Computed values

The (11-20) surface of w-BN in P63mc (7.7 Å film) was studied in HSEsol, where its theoretical bandgap energy equals 5.37 eV. As measured, bulk BN (phase not stated) has a band gap of 6.4 eV (300 K, indirect).
Within HSE06@PBE, a freestanding sheet of monoclinic aluminum chloride (AlCl3) in C2/m (4 layers thick) is found to have an electron affinity of 2.02 eV.
Within DFT (PBEsol), a (0001)-oriented surface of hexagonal indium (In) in P63/mmc (d_slab = 8.1 Å) is found to have a surface energy σ of 0.39 J/m^2. When In (I4/mmm) is measured, the mean surface energy is 0.6 J/m².
Within DFT (PBE), rock-salt ZrN in Fm-3m is found to have a mean atomic volume of 12.1 Å^3/atom. Experimentally, it has a volume of 11.99 Å³/atom (diffraction).